formula, symmetry, measured, method, volume [Å³ per atom]
PtTe2 (platinum telluride), "P-3m1, trigonal", volume = 24.43 Å³/atom (diffraction), PBE+D3(BJ), 24.1